compound, space group, case, experiment, functional, remark, result
Ag2CuSn, Pmm2, -, -, PET-OMat-S (machine-learned potential), -, volume 17.9 Å³ per atom
InGa2N3, Imm2, -, -, PBEsol, doubtful: it includes the strain energy of another functional's geometry, formation energy -0.38 eV per atom
SrCdHf2O6, Fm-3m, -, -, SevenNet-l3i5 (machine-learned potential), -, formation energy -2.83 eV per atom
Ge11Si, P3m1, -, -, PBE, -, lattice constant a 4.038 Å; lattice constant c 19.98 Å; density 4.865 g/cm³; mean distance to the nearest neighbour 2.473 Å
cobalt(II) fluoride (CoF2), P42/mnm, -, "ordered moment 2.57 μB (for Co, at a low temperature)", PBE+U, not the ground state, largest spin moment on one atom 2.756 μB
WMo3Ir2Pt2, Pmm2, -, -, PET-OMat-S (machine-learned potential), -, volume 15.2 Å³ per atom
MoBiF, P-6m2, -, -, rev-vdW-DF2, -, calculated band gap 0.00 eV
RuNiCuAl3, Amm2, -, -, LDA, -, density of states within about 0.2 eV of the Fermi level 0.397 states/eV per atom
magnesite (MgCO3), R-3c, +3% biaxial strain in the (0001) plane, -, PBE, -, "energy relative to the unstrained cell 13.15 meV/atom; mean in-plane stress, positive in tension 7.350 GPa"
GePbCSn, P-4m2, -0.8% biaxial strain in the (001) plane, -, PBE+D3(BJ), -, volume 23.7 Å³ per atom
PbGeH8, Amm2, -, -, PBE, doubtful: it relaxed to a cell whose proportions differ from the given one's by over 8%, formation energy 0.24 eV per atom
HfWO4, Pmn21, under biaxial strain of +1.2% in the (001) plane, -, r2SCAN, -, density of states within about 0.4 eV of the Fermi level 0.382 states/eV per atom
rhombohedral LaAlO3, R-3c, -1% biaxial strain in the (0001) plane, unstrained LaAlO3 (R-3c): volume 10.85 Å³/atom (diffraction), PBEsol, -, volume 10.6 Å³ per atom
wurtzite zinc telluride, P63mc, -, "ZnTe (F-43m): Poisson's ratio 0.3 (isotropic average of measured elastic constants), longitudinal speed of sound 3.8 km/s (298 K), Debye temperature 220 K (from elastic constants, from measured elastic constants)", bond-order (force field), -, elastic constant C44 19.40 GPa; Poisson's ratio (Hill average) 0.337; longitudinal speed of sound in a polycrystal 3.868 km/s; transverse speed of sound in a polycrystal 1.916 km/s; elastic Debye temperature 212.4 K
Nb6PtAl, P-4m2, -, -, PET-OMat-S (machine-learned potential), without LO-TO splitting, highest zone-center phonon 285 cm⁻¹
SnGe2Si3N8, C2, under biaxial strain of -0.8% in the (001) plane, -, PBE, -, calculated band gap 2.08 eV
Sr2ZrTiO6, I4/m, -, -, r2SCAN, -, calculated band gap 3.11 eV
Sc5AlN6, C2/m, -, -, MACE-MPA-0 (machine-learned potential), -, formation energy -1.78 eV per atom
BaPbTi2O6, Pmm2, under biaxial strain of -0.8% in the (010) plane, -, PBE, doubtful: it relaxed to a cell whose proportions differ from the given one's by over 8%, "hole mass (harmonic mean over directions) 1.415 m_e; energy relative to the unstrained cell 0.797 meV/atom; mean in-plane stress, positive in tension -0.966 GPa"
rock-salt VN, Fm-3m, -, "Debye temperature 420 K (B1, calorimetric, computed per mole of metal atoms only, low-temperature specific heat)", PBE, -, transverse speed of sound in a polycrystal 5.115 km/s; elastic Debye temperature 823.8 K
ZnSiO3, Cm, -2% biaxial strain in the (001) plane, -, PBE+D4, doubtful, hole mass (harmonic mean over directions) 1.451 m_e
Hg3In2S6, P3m1, +1% [11-20] uniaxial strain, -, rev-vdW-DF2, -, volume 25.4 Å³ per atom
GeSiCSn, Pmm2, under an applied pressure of 4.5 GPa, -, MS2, -, density of states within about 0.2 eV of the Fermi level 0.232 states/eV per atom; mean Fermi velocity 9.046 10⁵ m/s
Zn6SeTe5, P3m1, -, -, LDA, -, electron effective mass 0.11 electron masses